According to MACE-MPA-0 (machine-learned potential), TaNb2P3 (Cmmm) (remark: without LO-TO splitting) has a top optical phonon of 406 cm⁻¹.
According to PBE, intermetallic Al₂Cu (P3̄m1, trigonal) (remark: without LO-TO splitting) has a top optical phonon of 338 cm⁻¹.
According to PBEsol+U, tetragonal barium metatitanate (under 8 GPa) (remark: doubtful; without LO-TO splitting) has a top optical phonon of 516 cm⁻¹. Measurements on BaTiO3 (P4mm) at ambient pressure find a highest zone-centre phonon of 515 cm⁻¹ (single crystal, Raman).
At the PBEsol level, MgAl3 (Cmmm) (+3% biaxial strain in the (001) plane, other dimensions held) (remark: without LO-TO splitting) shows a top optical phonon of 292 cm⁻¹.
At the r2SCAN level, rock-salt silver monochloride (at the lattice parameters of NaCl) (remark: without LO-TO splitting) shows a top optical phonon of 106 cm⁻¹. Measurements on unstrained AgCl (Fm-3m) find a highest zone-centre phonon of 119 cm⁻¹ (25 K, far-infrared reflection).
At the MACE-MPA-0 (machine-learned potential) level, the scandium indium aluminum nitride ScInAl₂N₄ (Pm, monoclinic) (remark: without LO-TO splitting) shows a top optical phonon of 670 cm⁻¹.
At the PBE+D3(BJ) level, AlBNP (P6̄m2, hexagonal) (remark: without LO-TO splitting) shows a top optical phonon of 1022 cm⁻¹.
According to PET-OMAD-S (machine-learned potential), rhombohedral germanium(II) telluride (+2.25% isotropic strain within the (0001) plane) (remark: without LO-TO splitting) has a top optical phonon of 92 cm⁻¹. Experiment gives unstrained GeTe (rhombohedral, R3m) a highest zone-centre phonon of 122 cm⁻¹ (A1 mode, Raman).
According to PBEsol, A7 elemental antimony (+2% [112̄0] uniaxial strain, lateral dimensions fixed) (remark: without LO-TO splitting) has a top optical phonon of 138 cm⁻¹. In experiments on unstrained Sb (rhombohedral beta-phase (grey arsenic type), R-3m), the highest zone-centre phonon is 149.2 cm⁻¹ (Raman spectroscopy).
According to r²SCAN+D3(BJ)-ATM, rock-salt zinc monoxide (Fm3̄m, cubic) (-1% isotropic strain within the (001) plane) (remark: without LO-TO splitting) has a top optical phonon of 280 cm⁻¹. When ZnO (P63mc) is measured, the highest zone-centre phonon is 552 cm⁻¹ (the silent B1 mode, at 10 K, by inelastic neutron scattering, on a single crystal).
At the optB88-vdW level, MgHgI4 (P-4m2) (+0.75% biaxial strain in the (001) plane) (remark: without LO-TO splitting) shows a top optical phonon of 302 cm⁻¹.
According to PET-MAD-S 1.6 (machine-learned potential), the sodium copper selenide NaCuSe (P4/nmm, tetragonal) (+1.2% axial strain in the [110] direction) (remark: without LO-TO splitting) has a top optical phonon of 189 cm⁻¹.
According to MACE-MPA-0 (machine-learned potential), the sodium lithium iodide Na₃LiI₄ (P4̄3m, cubic) (remark: without LO-TO splitting) has a top optical phonon of 225 cm⁻¹.
According to WC, a sheet of BiSbSeTe2 (+1.5% biaxial strain in its plane) (remark: without LO-TO splitting) has a top optical phonon of 176 cm⁻¹.
According to r2SCAN, intermetallic LiCdAuSn (F4̄3m, cubic) (remark: without LO-TO splitting) has a top optical phonon of 251 cm⁻¹.
At the PET-OMat-S (machine-learned potential) level, CN₂Ti₃ (Immm, orthorhombic) (remark: without LO-TO splitting) shows a top optical phonon of 651 cm⁻¹.
At the optB88-vdW level, SnWTe8 (P422) (remark: without LO-TO splitting) shows a top optical phonon of 151 cm⁻¹.
At the MACE-MPA-0 (machine-learned potential) level, the scandium lead bismuth oxide ScPb₂BiO₆ (Amm2, orthorhombic) (remark: without LO-TO splitting) shows a top optical phonon of 570 cm⁻¹.
At the MACE-MPA-0 (machine-learned potential) level, the calcium zinc hafnium oxide CaZnHf₂O₆ (P4/mmm, tetragonal) (remark: without LO-TO splitting) shows a top optical phonon of 800 cm⁻¹.
At the AM05 level, AsIn₂Sb (P3m1, trigonal) (remark: without LO-TO splitting) shows a top optical phonon of 200 cm⁻¹.
According to PET-OMat-S (machine-learned potential), Al₂B₂N₃P (P3m1, trigonal) (remark: without LO-TO splitting) has a top optical phonon of 1068 cm⁻¹.
At the PET-OMat-S (machine-learned potential) level, the titanium cobalt nickel silicide TiCoNi₂Si₄ (Pm, monoclinic) (remark: without LO-TO splitting) shows a top optical phonon of 425 cm⁻¹.
At the MACE-MPA-0 (machine-learned potential) level, the gallium niobium carbide GaNbC₂ (P6₃mc, hexagonal) (+3% isotropic strain within the (112̄0) plane) (remark: doubtful: it relaxed to a cell whose proportions differ from the given one's by over 8%; without LO-TO splitting) shows a top optical phonon of 515 cm⁻¹.
At the LDA level, tetragonal hafnium(IV) oxide (remark: without LO-TO splitting) shows a top optical phonon of 686 cm⁻¹. In experiments on HfO2 (P21/c), the highest zone-centre phonon is 773 cm⁻¹ (Raman scattering).
According to GFN1-xTB (tight binding), GeSi₂Sn (P3m1, trigonal) (-3% isotropic strain within the (0001) plane) (remark: without LO-TO splitting) has a top optical phonon of 386 cm⁻¹.
At the MACE-MPA-0 (machine-learned potential) level, O₄SiSn (Cmmm, orthorhombic) (remark: without LO-TO splitting) shows a top optical phonon of 816 cm⁻¹.
According to MACE-MPA-0+D3(BJ) (machine-learned potential), the strontium hafnium tin oxide Sr₂HfSnO₆ (P4/m, tetragonal) (remark: without LO-TO splitting) has a top optical phonon of 744 cm⁻¹.
At the PET-OMat-S (machine-learned potential) level, Co10NiAg (P3m1) (remark: without LO-TO splitting) shows a top optical phonon of 290 cm⁻¹.
According to EAM (force field), intermetallic FeCo₂Ni₄Au (Pmm2, orthorhombic) (remark: without LO-TO splitting) has a top optical phonon of 289 cm⁻¹.
According to MACE-MPA-0 (machine-learned potential), KGdSn2O6 (P4/mmm) (remark: without LO-TO splitting) has a top optical phonon of 726 cm⁻¹.
According to PBEsol, SnO2 (P3221) (on the lattice of TiO2) (remark: without LO-TO splitting) has a top optical phonon of 793 cm⁻¹. Experimentally, unstrained SnO2 (rutile, P42/mnm) has a highest zone-centre phonon of 782 cm⁻¹ (single crystal, B2g, Raman active).
According to PBEsol, CoNbSn half-Heusler (-1.5% isotropic strain within the (001) plane) (remark: without LO-TO splitting) has a top optical phonon of 269 cm⁻¹.